Computed values

| Crystal | Symmetry | Case | expt. | Theory | Remark | Result |
|---|---|---|---|---|---|---|
| CaIn2P2 | P63/mmc | - | - | AMSET without the carriers' screening of phonons (r2SCAN's bands fitted to HSE06's, with spin-orbit coupling) | - | ratio of POP to total scattering rate for electrons in the pristine crystal at T = 600 K 96 %; AMSET peak σS² along the most favourable axis divided by σS² along the least favourable axis at equal n-type doping and 600 K 4.3; maximum n-type power factor along the best axis at 600 K (AMSET) 50.5 μW/(cm K²); electron conductivity σ_n at 600 K (10¹⁹ electrons/cm³, AMSET) 95 S/cm; AMSET-calculated mobility at 600 K for an electron concentration of 10¹⁹ cm⁻³ 59 cm² V⁻¹ s⁻¹ |
| pyrochlore Sn₂Tm₂O₇ | - | - | - | HSE06 | 4f levels left out | calculated band gap E_g 4.50 eV |
| BaGe₂O₅ | Pbam, #55 | - | - | an independent-particle absorption spectrum (r2SCAN, shifted to HSE06's gap) | - | calculated absorption onset relative to the band gap 0.74 eV; birefringence Δn at 589 nm 0.073; refractive index at a wavelength of 589 nm 1.96 |
| CuBa₂O₂I | P2₁/m, #11 | - | - | HSE06 | - | calculated direct gap E_g^dir 3.96 eV; calculated density 4.79 g cm⁻³; energy above the lowest-energy combination of other phases -41 meV/atom |
| L21 AlNi₂Sc | - | (2 1 0) face, NM calculation | - | PBEsol | - | work function 3.82 eV |
| InGeSe | R-3m | - | - | HSE06 | - | electron complexity factor (HSE06) 1; minimum eigenvalue of the electron effective mass tensor at the HSE06 level 0.08 mₑ; effective mass m* of electrons along the axis of largest mass from the HSE06 hybrid functional 0.16 mₑ; minimum same-k energy spacing from the lowest conduction band to the next near the conduction band minimum in HSE06 0.81 eV; assured electron Fermi-surface complexity factor N_v*K* at the HSE06 level 1; assured DOS mass m_d* for electrons from HSE06 0.10 mₑ |
| ZnRu₃Nb₂ | Cmmm, #65 | - | - | r2SCAN | - | volume 15.0 Å^3/atom |
| KMoO₅PCl | P4/nmm, #129 | - | - | r2SCAN+U | - | E_form -2.25 eV atom⁻¹ |
| Ruddlesden-Popper RuBa₂O₄ | - | - | - | r2SCAN | - | photon-energy span of the optically clear window above the lowest-lying plasmon mode 0.00 eV; C* value in CIELAB colour space 16; L* value 45; CIELAB a* -7; b* value -14; minimum principal-axis plasma energy ħω_p,min 0.30 eV |
| ThSe | P4/nmm | - | - | r2SCAN | - | E_form -1.73 eV atom⁻¹ |
| fluorite-type BaF₂ | - | - | band gap = 10.6 eV (probably a direct gap, at 298 K, by two-photon absorption) | r2SCAN | - | calculated band gap E_g 7.41 eV |
| GeSbTe | C2/m | - | - | rev-vdW-DF2 | - | volume 30.5 Å^3/atom |